Simulation summary

HSE06 run on Ba(BrO3)2 in C2/c, #15 finished: computed least direct gap = 5.95 eV
r2SCAN run on Mg3GaN in Pm-3m, #221, (210)-oriented surface finished: surface energy = 1.2 J/m2
HSE06 run on CuMn2Ti3(PO4)6 in P1, #1 finished: energy of formation = -2.5 eV/atom
r2SCAN+DMFT at 600 K with a fixed double counting, paramagnetic run on MnFe3Al4 in P4/mmm, double counting: fixed, kelvin: 600 finished: paramagnet's gap by DMFT = 0.0 eV, largest instantaneous local moment along one axis by DMFT = 2.71 μB
r2SCAN run on MnFe4Ga in P-3m1, #164, (10-11)-oriented surface finished: surface energy = 2.0 J/m2
r2SCAN run on TiSn2O6 in Pbcn, no spin finished: shear modulus = 95.2 GPa, Young's modulus = 248 GPa
r2SCAN+rVV10 run on Sr3P4 in Fdd2, #43 finished: volume = 26 Å³/atom; vs experiment: volume 25.90 Å³/atom (diffraction)
r2SCAN run on Ni5GaAs in P4/mmm, #123 finished: volume = 12 Å³/atom
r2SCAN run on AlB2-type TiB2 in P6/mmm finished: energy of formation = -1.1 eV/atom; vs experiment: formation enthalpy -323.8 kJ/mol (298 K)
r2SCAN+rVV10 run on Ag2CdBr4 in I-42m finished: bulk modulus = 18 GPa
r2SCAN+rVV10 run on CdAlSbTe in R3m finished: density = 5.11 g/cm³, energy above competing phases = 15 meV/atom, cohesive energy = 2.96 eV/atom
r2SCAN+rVV10 run on KSc2F7 in Cmmm, #65 finished: volume = 14 Å³/atom
r2SCAN+rVV10 run on wurtzite BP finished: shear modulus = 175 GPa, Young's modulus = 391 GPa; vs experiment: BP (F-43m): shear modulus 136 GPa, Young's modulus 362 GPa (polycrystal, nanoindentation)
r2SCAN run on Ti3V2Si3 in P63/mcm finished: net moment = 0.0 μB/atom
r2SCAN run on MAB phase Mn2AlB2, (101)-oriented surface finished: surface energy = 2.1 J/m2
r2SCAN run on NaFeAlH6 in P312, (0001) surface, no spin finished: surface energy = 0.5 J/m2